compound, space group, case, method, remark, result, measured
Ca2LaCP, P4mm, -, TPSS, -, density of states within about 0.2 eV of the Fermi level 0.074 states/eV per atom, -
cubic TiH2, -, at 4.5 GPa, BLYP, -, density of states within about 0.2 eV of the Fermi level 0.605 states/eV per atom; mean Fermi velocity 1.860 10⁵ m/s, -
ZrMoN2, P-6m2, -, optB88-vdW, -, density of states within about 0.2 eV of the Fermi level 0.405 states/eV per atom; mean Fermi velocity 4.272 10⁵ m/s, -
Ti2RuAl, P4/mmm, -, DFT (PBEsol), -, density of states within about 0.2 eV of the Fermi level 0.919 states/eV per atom; mean Fermi velocity 2.665 10⁵ m/s, -
Co, Im-3m, -, DFT (PBEsol), -, density of states within about 0.2 eV of the Fermi level 1.466 states/eV per atom; mean Fermi velocity 3.224 10⁵ m/s; spin polarisation near the Fermi level -79.86 %; largest spin moment on one atom 1.754 μB, "Co (Im-3m): ordered moment 1.7 μB (film, for Co)"
Ti3Co3Ge2Si, P-6, +1.5% shear strain between [11-20] and [1-100], r2SCAN+rVV10, -, density of states within about 0.2 eV of the Fermi level 0.696 states/eV per atom, -
IrCoNi2Si4, Pm, -2.4% biaxial strain in the (001) plane, SCAN, -, density of states within about 0.2 eV of the Fermi level 0.320 states/eV per atom, -
MoFe2Al, Fm-3m, -, r2SCAN+rVV10, -, density of states within about 0.2 eV of the Fermi level 0.784 states/eV per atom; mean Fermi velocity 1.915 10⁵ m/s; spin polarisation near the Fermi level 90.58 %; largest spin moment on one atom 0.631 μB, -
HfNbN2, P-6m2, "+2% uniaxial strain along [11-20], other dimensions held", DFT (PBEsol), -, "density of states within about 0.2 eV of the Fermi level 0.362 states/eV per atom; mean Fermi velocity 4.557 10⁵ m/s; energy relative to the unstrained cell 7.210 meV/atom; uniaxial stress, positive in tension 10.36 GPa", -
B2NAs, R3m, -, PW91, -, density of states within about 0.2 eV of the Fermi level 0.023 states/eV per atom, -
AuCuSn2, Pmma, +1.5% uniaxial strain along [010], DFT (PBE), -, "density of states within about 0.2 eV of the Fermi level 0.367 states/eV per atom; energy relative to the unstrained cell 0.808 meV/atom; uniaxial stress, positive in tension 0.594 GPa", -
ZrTiSe4, -, "2D form, +1% biaxial strain in its plane", DFT (PBE), doubtful, density of states within about 0.2 eV of the Fermi level 0.142 states/eV per atom, -